DFT results

| Formula | Symmetry | System | Functional | Remark | Result | experiment |
|---|---|---|---|---|---|---|
| Ni3In | P63/mmc | Sn substituting for Ni, 1 in 18 | DFT-LDA | - | electronic density of states near the Fermi level (within about 0.4 eV) 0.994 states/eV per atom; maximum spin magnetic moment on a single atom 0.000 μB | - |
| Ga2 O3 (010) surface | Pbcn | thickness t = 5.0 Å | r2SCAN+D3(BJ)-ATM | - | surface energy σ 1.79 J m⁻² | - |
| Bi1 La3 Sn4 | I4/mcm | Sb_{Bi}, 1/4 substitution | HSE | - | substitutional energy -0.54 eV | - |
| Al3 C3 Hf4 Ti2 | C2/c | - | GGA-PBEsol | - | heat of formation -0.74 eV/atom | - |
| Co8 Nb1 Ta2 Ti1 | Pmm2 | - | GGA-PBEsol | - | electronic density of states near the Fermi level (within about 0.4 eV) 1.421 states/eV per atom; spin polarization near the Fermi level -9.69 %; maximum spin magnetic moment on a single atom 0.343 μB | - |
| Ba2Ti3Se8 | C2/m | - | GGA-PBEsol | - | θD from elastic constants 158.1 K | - |
| Co1 Ta2 | I4/mcm | Sn_{Co}, 1/8 substitution | rMS-RPBEl | doubtful: it includes the strain energy of another functional's geometry | substitutional energy 1.61 eV | - |
| AcOBr | P4/nmm | - | r²SCAN | - | mean atomic volume 23.5 Å³ per atom | volume = 22.62 Å³/atom (diffraction) |
| Al1 Fe2 Hf1 | P4/mmm | - | BEEF-vdW | - | bulk modulus K 164 GPa | - |
| orthorhombic Ba₂SiO₄ | - | - | HSE | - | calculated electronic band gap 6.46 eV | - |
| AuCu2InSn4 | P-3m1 | (10-10) surface, 11.3 Å film | HSE | - | work function 4.13 eV | - |
| Ni3Pt5Si8Ge8 | I4/mmm | - | GGA-PBEsol | - | electronic density of states near the Fermi level (within about 0.4 eV) 0.357 states/eV per atom; ω_max(Γ) of the simulation cell 418.6 cm⁻¹; alloy formation enthalpy from the P4/mmm parent compounds NiSiGe and PtSiGe 14.36 meV/atom | - |
| Cd1 Mg1 S1 Se2 Zn1 | C2 | - | GGA-PBEsol | - | mean atomic volume 24.3 Å³ per atom | - |
| Mo4 S1 Se4 Te3 | Cm | Mo_{Te}⁰ (site 1 of 3), 24-atom supercell | r2SCAN+rVV10 | - | average outward breathing displacement of the defect's nearest neighbours -0.008 angstrom; largest atomic shift in the host crystal 0.065 angstrom | - |
| In3 Sc1 Zr3 | - | slab model of the (0001) surface, thickness: approx. 12 Å, indexing: ordered cell, substitution: Ga for outermost In | GGA-PBEsol | - | mean nearest-neighbor separation 2.898 angstrom; thickness d from the bottommost to the topmost atom 9.660 angstrom; separation between a replacement atom and the closest atom in the rest of the thin film 2.833 angstrom | - |
| Cs1 Mg2 P2 Rb1 | P4mm | - | HSE | - | calculated electronic band gap 2.21 eV | - |
| As1 Mg1 P1 Sn1 | I2₁2₁2₁ | In_{Sn}, 1/8 substitution | LMBJ | - | calculated largest Eg near the Fermi energy 1.567 eV; calculated HOMO-LUMO energy gap ΔEHL 0.000 eV | - |
| Al4 Mg1 O7 | C2/c | V_{Mg}⁰, 48-atom supercell | r²SCAN | - | net spin magnetic moment per cell 2 μB; maximum spin magnetic moment on a single atom 0.578 μB | - |
| Cs1 Lu1 Te2 (11-20) surface | R-3m | thickness t = 4.4 Å | HSE | - | conduction band minimum below the vacuum level 2.24 eV | - |
| Ba1 Ir1 Ni1 Si2 | I-4m2 | Co_{Ni}, 1/5 substitution | r²SCAN | - | lattice constant a 3.957 angstrom; unit cell dimension c 12.85 angstrom; mean dopant–neighbour distance over the 4 closest atoms 2.285 angstrom; relative variation of the volume per atom -0.318 % | - |
| Hf2 O6 Pb1 Sr1 | Amm2 | Sn_{Pb}, 1/4 substitution | HSE | - | lattice constant a 4.127 angstrom; b-axis lattice constant 8.219 angstrom; unit cell dimension c 8.250 angstrom; mean dopant–neighbour distance over the 4 closest atoms 2.286 angstrom; relative variation of the volume per atom -0.123 % | - |
| Rh2Sn3 | P63/mmc | (11-20) surface, 6.3 Å film | HSE12s | - | calculated electronic band gap 0.00 eV | - |
| P1 S4 Sc5 | Immm | - | GGA-PBEsol | - | lowest zone-centre optic mode frequency (negative when imaginary) 107.8 cm⁻¹ | - |
| Ca6PdBi2 | P-62m | (10-10) surface, 7.2 Å film | GGA-PBEsol | - | electronic density of states near the Fermi level (within about 0.2 eV) 0.542 states/eV per atom | - |
| PdCrO4 | I41md | (110) surface, 6.7 Å film | DFT-LDA | - | total magnetic moment per atom 0.10 μB per atom | - |
| Fe6 Ge2 Si1 (10-10) surface | P-62m | thickness t = 16.7 Å | r²SCAN | - | work function 4.65 eV | - |
| rutile MgF2 | P42/mnm | (100) surface, 13.9 Å film | r²SCAN | - | surface energy σ 0.88 J m⁻² | - |
| Ga3AlP2Sb2 | Cmm2 | - | r2SCANh+SOC | - | calculated largest Eg near the Fermi energy 0.900 eV; calculated HOMO-LUMO energy gap ΔEHL 0.900 eV | - |
| Hg4SSe2Te | I-42m | neutral H interstitial, 32-atom cell | EV93 | - | calculated HOMO-LUMO energy gap ΔEHL 0.000 eV | - |
| Al1 In1 O8 W2 | P-3m1 | - | DFT-LDA | - | directionally averaged hole effective mass (harmonic mean) 2.507 m_0 | - |
| Gd1 In1 Pd6 Y1 | P3m1 | - | HSE | - | electronic density of states near the Fermi level (within about 0.4 eV) 0.284 states/eV per atom; spin polarization near the Fermi level 2.70 %; G_Hill 22.56 GPa; isotropic Young's modulus in the Voigt–Reuss–Hill (VRH) scheme 63.39 GPa; ω_max(Γ) of the simulation cell 256.0 cm⁻¹; maximum spin magnetic moment on a single atom 7.091 μB | - |
| Co2 Mn3 | C2/m | - | DFT-LDA | - | electronic density of states near the Fermi level (within about 0.2 eV) 1.432 states/eV per atom | - |